Simulation summary

Compound & Space group & Method & Result & experiment \\
\hline
FeSi-type PtAl & - & revPBE & lattice parameter along the a axis 4.937 Å & a = 4.863 Å (FeSi type, powder XRD with LaB6 standard) \\
body-centered cubic Na & - & PBEsol & lattice parameter along the a axis 4.171 Å & a = 4.225 Å \\
Na$_2$Ti$_2$As$_2$O & No. 139 & SCAN & lattice parameter along the a axis 4.053 Å; unit-cell parameter c 15.138 Å & a = 4.079, c = 15.316 Å (anti-K2NiF4 type, 280 K, powder neutron diffraction) \\
barium magnesium fluoride BaMgF$_4$ & No. 36 & RPBE & lattice parameter along the a axis 4.204 Å; cell parameter along the b axis 15.344 Å; unit-cell parameter c 6.009 Å & a = 4.121, b = 14.488, c = 5.815 Å (150 K, diffraction, on the paper's own axes) \\
sillenite-type Bi$_{12}$TiO$_{20}$ & - & PBEsol & lattice parameter along the a axis 10.141 Å & a = 10.188 Å (X-ray diffraction) \\
zinc-blende GaP & F-43m & revPBE & lattice parameter along the a axis 5.542 Å & a = 5.451 Å (powder X-ray diffraction) \\
Cs$_3$Sb$_2$I$_9$ & No. 164 & PBE0 & lattice parameter along the a axis 8.617 Å; unit-cell parameter c 10.557 Å & a = 8.46, c = 10.398 Å (X-ray diffraction) \\
K$_3$Nb$_2$AsSe$_{11}$ & No. 9 & r2SCAN & lattice parameter along the a axis 15.082 Å; cell parameter along the b axis 13.165 Å; unit-cell parameter c 10.046 Å; interaxial angle β 100.16 ° & - \\
skutterudite CoP$_3$ & - & r²SCAN0 & lattice parameter along the a axis 7.647 Å & a = 7.706 Å (skutterudite) \\
Bi$_{12}$GeO$_{20}$ & No. 197 & r2SCAN & lattice parameter along the a axis 10.196 Å & a = 10.14 Å (single crystal) \\
hexagonal MnPtGa & - & LDA & lattice parameter along the a axis 4.249 Å; unit-cell parameter c 5.255 Å & a = 4.331, c = 5.574 Å (300 K, neutron powder diffraction) \\
tetragonal TlInSe$_2$ & - & LAK & lattice parameter along the a axis 8.428 Å; unit-cell parameter c 7.040 Å & a = 8.064, c = 6.833 Å (diffraction) \\